Simulation summary

WCu (P4/nmm), biaxially strained by -1.6% in the (100) plane | PBEsol | lattice parameter c 5.407 Å | crystal density 15.00 g/cm3 | average nearest-neighbor distance ⟨dNN⟩ 2.553 Å | shortest W–neighbor distance in the first coordination shell 2.593 Å | distance from W to its farthest first-shell neighbor 3.241 Å | lattice strain perpendicular to the (100) planes 2.017 %
rutile VO2 (P42/mnm), -0.8% biaxial strain in the (100) plane | PBEsol | lattice parameter c 2.784 Å | crystal density 4.793 g/cm3 | average nearest-neighbor distance ⟨dNN⟩ 1.902 Å | shortest O–neighbor distance in the first coordination shell 1.902 Å | distance from O to its farthest first-shell neighbor 1.917 Å | lattice strain perpendicular to the (100) planes 0.968 %; vs experimental value: unstrained VO2 (C4 (rutile type), P42/mnm): density 4.65 g/cm³; unstrained VO2 (rutile, P42/mnm): a = 4.53, c = 2.869 Å (tetragonal high-temperature phase)
h-BN, +1.6% strain applied along the [11-20] axis | rev-vdW-DF2 | lattice parameter c 6.553 Å | crystal density 2.277 g/cm3 | average nearest-neighbor distance ⟨dNN⟩ 1.449 Å | shortest N–neighbor distance in the first coordination shell 1.449 Å | distance from N to its farthest first-shell neighbor 1.463 Å | mean transverse normal strain -0.138 %; vs experimental value: unstrained BN (hexagonal, P63/mmc): a = 2.5, c = 6.66 Å (298 K), density 2.27 g/cm³ (ceramic, sintered)
Ta2V3CN4 (P3m1), +1.2% biaxial strain in the (10-10) plane | PBE | lattice parameter c 13.90 Å | crystal density 9.735 g/cm3 | average nearest-neighbor distance ⟨dNN⟩ 2.124 Å | shortest V–neighbor distance in the first coordination shell 2.085 Å | distance from V to its farthest first-shell neighbor 2.167 Å | lattice strain perpendicular to the (10-10) planes -0.600 %
IrCo2Pt (I-4m2), biaxially strained by +1% in the (100) plane | PBEsol | lattice parameter c 7.523 Å | crystal density 16.61 g/cm3 | average nearest-neighbor distance ⟨dNN⟩ 2.591 Å | shortest Pt–neighbor distance in the first coordination shell 2.591 Å | distance from Pt to its farthest first-shell neighbor 2.635 Å | lattice strain perpendicular to the (100) planes -1.093 %
Fe2CoPd (P4/mmm), +0.8% uniaxial strain along [100] | PBE | lattice parameter c 6.706 Å | crystal density 9.037 g/cm3 | average nearest-neighbor distance ⟨dNN⟩ 2.516 Å | shortest Fe–neighbor distance in the first coordination shell 2.458 Å | distance from Fe to its farthest first-shell neighbor 2.999 Å | mean transverse normal strain -0.256 %
SnSSe (P-3m1) | r2SCAN+D3(BJ) (remark: doubtful) | lattice parameter c 12.16 Å; vs experimental value: c = 6.05 Å (CdI2 type (C6))
KYS2 (R-3m), +1.5% uniaxial strain along [1-100] | PBE | lattice parameter c 22.02 Å | crystal density 3.023 g/cm3 | average nearest-neighbor distance ⟨dNN⟩ 2.881 Å | shortest K–neighbor distance in the first coordination shell 3.214 Å | distance from K to its farthest first-shell neighbor 3.225 Å | mean transverse normal strain -0.348 %; vs experimental value: unstrained KYS2 (R-3m): c = 21.884 Å (X-ray diffraction)
CdAl4 (R-3m), -1% strain applied along the [11-20] axis | PBEsol | lattice parameter c 36.44 Å | crystal density 4.214 g/cm3 | average nearest-neighbor distance ⟨dNN⟩ 2.837 Å | shortest Al–neighbor distance in the first coordination shell 2.819 Å | distance from Al to its farthest first-shell neighbor 3.128 Å | mean transverse normal strain 0.455 %
Ag6InSn (Pmm2) | PBE (remark: doubtful) | lattice parameter c 5.379 Å
RbC8 (P6/mmm) | PBE (remark: doubtful) | lattice parameter c 5.833 Å
NaAlTe2 (I4/mcm), +1.5% strain applied along the [100] axis | PBEsol | lattice parameter c 6.771 Å | crystal density 4.537 g/cm3 | average nearest-neighbor distance ⟨dNN⟩ 2.831 Å | shortest Te–neighbor distance in the first coordination shell 2.646 Å | distance from Te to its farthest first-shell neighbor 2.646 Å; vs experimental value: unstrained NaAlTe2 (I4/mcm): c = 6.71 Å